First-principles data

| formula | symmetry | system | measured | functional | result |
|---|---|---|---|---|---|
| Ta<sub>3</sub>C<sub>2</sub>Si | P6<sub>3</sub>/mmc, No. 194 | (0001) plane strained biaxially by -1% | - | r²SCAN | density of states within about 0.4 eV of the Fermi energy 0.426 states/eV per atom; energy relative to the unstrained structure 2.181 meV atom⁻¹; mean biaxial stress (tension positive) -3.233 GPa |
| Sn<sub>15</sub>C (tin carbide) | Amm2, No. 38 | - | - | GGA-PBEsol | density of states within about 0.4 eV of the Fermi energy 0.197 states/eV per atom |
| FeGe<sub>2</sub> (iron germanide) | Fmmm, No. 69 | +1.5% shear, axes [100] and [001] | unstrained FeGe2 (tetragonal Al2Cu type, I4/mcm): ordered moment = 1.2 μB (for Fe) | GGA-PBE | density of states within about 0.4 eV of the Fermi energy 0.450 states/eV per atom; highest spin magnetic moment among all atomic sites 1.275 μB |
| CuAl<sub>2</sub>O<sub>2</sub>S<sub>2</sub> | Imma, No. 74 | +1.5% uniaxial deformation along [010] | - | GGA-PBEsol | density of states within about 0.4 eV of the Fermi energy 0.259 states/eV per atom; energy relative to the unstrained structure 0.881 meV atom⁻¹; stress along the uniaxial loading direction (positive for tension) 1.631 GPa |